DFT results

wurtzite ZnS (P63mc), started as wurtzite by DFT-LDA -> E − E(P63mc, form 1) 1.99 meV per atom
tetragonal MoAs2 (I4/mmm) by PBE+D3(BJ) -> enthalpy of formation -0.05 eV per atom
rutile SnO2 (P42/mnm) by r2SCAN meta-GGA -> ΔE relative to C2221 -491.4 meV per atom
WGa4 (Immm) by DFT (PBE) (remark: doubtful: it includes the strain energy of another functional's geometry) -> enthalpy of formation 0.25 eV per atom
rhombohedral MoTi4N5 (R-3m), +1.5% [0001] uniaxial strain by DFT (PBE) -> electronic DOS in a window of about ±0.2 eV centered on the Fermi energy 0.422 states/eV per atom
RuAs (Pnma), -3% uniaxial strain along [001], other dimensions held by r2SCAN meta-GGA -> calculated electronic band gap 0.00 eV
SrSc2PbO6 (P4/mmm), at 3 GPa by DFT (PBEsol) -> cell length a 4.048 Å, lattice constant c 8.121 Å, mass per unit volume 5.999 g/cm³, average nearest-neighbor distance ⟨d_NN⟩ 2.188 Å
trigonal Pb2GeS3 (P-3m1), biaxially strained by +2.4% in the (0001) plane by DFT (PBE) -> E_strain 7.386 meV per atom, average in-plane stress (tensile positive) 1.979 GPa
trigonal Mo3TiSe3Te5 (P3m1), biaxially strained by +3% in the (0001) plane by rev-vdW-DF2 -> calculated electronic band gap 0.00 eV
trigonal Mo2Se3Te (P3m1), biaxially strained by +0.75% in the (0001) plane by PBE+D3(BJ) -> cell length a 3.356 Å, lattice constant c 12.93 Å, mass per unit volume 7.327 g/cm³, average nearest-neighbor distance ⟨d_NN⟩ 2.566 Å, d_min(Mo–first shell) 2.532 Å, maximum first-shell bond length around molybdenum 2.706 Å
tetragonal Fe2EuPAs (I4mm), under uniaxial strain of -2.4% in the [100] direction, other dimensions fixed by DFT (PBE) -> largest single-site spin moment (m_max) 6.484 Bohr magnetons, E_strain 7.056 meV per atom, uniaxial stress σ (positive in tension) -5.722 GPa
HfPtSSe3, sheet, +3% biaxial strain in its plane by DFT (PBEsol) -> calculated electronic band gap 0.76 eV
trigonal AlGaN2 (P3m1) by DFT (PBEsol) -> calculated E_g (direct) 2.696 eV
Mo2SeTe3 (P3m1), +2% uniaxial strain along [0001] by LDA (VWN) -> calculated electronic band gap 0.65 eV
monoclinic Al2GaGdO6 (Cm) by r2SCAN meta-GGA -> magnetic moment 0.70 μB per atom
simple cubic Sb by TPSS -> single-crystal elastic constant C44 8.34 GPa
LaYNb2O8 (C2), +3% biaxial strain in the (010) plane by MACE-MPA-0 (machine-learned potential) -> mean atomic volume 14.1 Å³ per atom
monoclinic SnSi2O6 (C2) by WC -> mean atomic volume 13.4 Å³ per atom
tetragonal Co3Ru3Nb2 (P-4m2), +1% [100] uniaxial strain by DFT (PBEsol) -> lattice constant c 7.384 Å, mass per unit volume 10.64 g/cm³, average nearest-neighbor distance ⟨d_NN⟩ 2.606 Å, d_min(Nb–first shell) 2.589 Å, maximum first-shell bond length around niobium 2.676 Å, average strain perpendicular to the loading direction -0.372 %
cubic Nb4GeC3 (P-43m) by DFT-LDA -> mean atomic volume 15.7 Å³ per atom
NaLiTaO2 (Cm) by PET-OMat-S (machine-learned potential) -> mean atomic volume 12.8 Å³ per atom
beta-MoSi2 (P6222) by r2SCAN meta-GGA -> mean atomic volume 13.3 Å³ per atom; vs experimental value: MoSi2 (I4/mmm): volume 13.42 Å³/atom (diffraction)
cubic BiAuNi2 (Fm-3m) by BLYP -> mean atomic volume 17.6 Å³ per atom
cubic CsGeBr3 (Pm-3m) by GLLB-SC -> average electron effective mass 0.15 m_e
rock-salt AgCl, -0.8% [001] uniaxial strain by DFT (PBE) -> mass per unit volume 5.411 g/cm³, average nearest-neighbor distance ⟨d_NN⟩ 2.780 Å, d_min(Ag–first shell) 2.780 Å, maximum first-shell bond length around silver 2.812 Å, average strain perpendicular to the loading direction 0.343 %; vs experimental value: unstrained AgCl (face centered cubic, Fm-3m): density 5.56 g/cm³
monoclinic GeSi5N8 (Pm), +1.5% [010] uniaxial strain by PET-OMAD-S (machine-learned potential) -> mean atomic volume 10.9 Å³ per atom
tetragonal ZnSn2CdO4 (P4mm), P = 1.5 GPa by PBE+D3(BJ) -> relative volume change -4.348 %
rhombohedral Ga2In2AsSb3 (R3m) by DFT (PBEsol) (remark: doubtful) -> electronic DOS in a window of about ±0.2 eV centered on the Fermi energy 0.024 states/eV per atom
TaNbP2 (Imm2), +1% biaxial strain in the (010) plane by PET-OMat-S (machine-learned potential) -> mean atomic volume 16.2 Å³ per atom
Na6CS (Pmmm), at 1.5 GPa by DFT (PBEsol) -> mean atomic volume 24.6 Å³ per atom
Pt4GeSi3 (Pm) by DFT (PBEsol) -> cell length a 5.629 Å, b 3.629 Å, lattice constant c 5.958 Å, mass per unit volume 12.78 g/cm³, average nearest-neighbor distance ⟨d_NN⟩ 2.430 Å, conventional-cell β 90.19 deg
tetragonal MgKP (P4/nmm) by DFT (PBEsol) -> lowest zone-center optical phonon frequency (negative if imaginary) 107.5 1/cm